crystal; symmetry; case; theory; remark; result; lab value
ordered Sn0.5Ge0.5S0.5Se1.5; #156; under biaxial strain of +2.4% in the (0001) plane; HSE06+D3; -; "computed minimum direct band gap 1.079 eV; strain-induced change in total energy 12.01 meV/atom; mean in-plane stress (negative in compression) 3.275 GPa"; -
cubic perovskite samarium nickelate; -; starting from the P4/mmm structure; MACE-MPA-0 (machine-learned potential); -; ΔE relative to Pm-3m 0.00 meV/atom; -
hematite (iron sesquioxide); -; -; DFT-r2SCAN; -; largest local magnetic moment (spin contribution) 4.183 Bohr magnetons; ordered moment = 4.9 μB (α, for Fe)
Li2TlNbO4; #121; -; DFT-PBEsol; -; "modulus of rigidity (Hill average) 10.10 GPa; Young's modulus (Voigt–Reuss–Hill average) 28.58 GPa; C11 96.51 GPa; C12 51.82 GPa; C13 36.97 GPa"; -
K2PtI6 (potassium iodoplatinate); #128; -; GLLB-SC; doubtful; electron effective mass m* 0.74 m_0; -
Co2WGe2; #139; -; DFT-PBEsol; -; V/N 13 Å³/atom; -
P; Pm-3m; -; rVV10; -; V/N 15 Å³/atom; P (Cmce): volume = 19.03 Å³/atom (293 K, diffraction)
U2PN2; #139; -; DFT-PBEsol; -; "length of lattice vector a 3.692 Å; c lattice constant 10.97 Å; crystal density 11.88 g/cc; mean distance to the closest neighbouring atom 2.377 Å"; -